Simulation summary

MgNbF7 (Imma) was studied in r2SCAN, where its calculated VBM–CBM gap equals 4.7 eV. LiNi3 (Pm-3m) was studied in r2SCAN, where its calculated VBM–CBM gap equals 0.0 eV. Within r2SCAN, GeNb3S6 (P6_3/mcm) is found to have a calculated VBM–CBM gap of 0.0 eV. When CuBS2 (I-42d) is measured, the band gap is 3.61 eV (powder, UV-Vis diffuse reflectance). Within r2SCANh, CuBS2 (R-3m) is found to have a calculated VBM–CBM gap of 0.0 eV.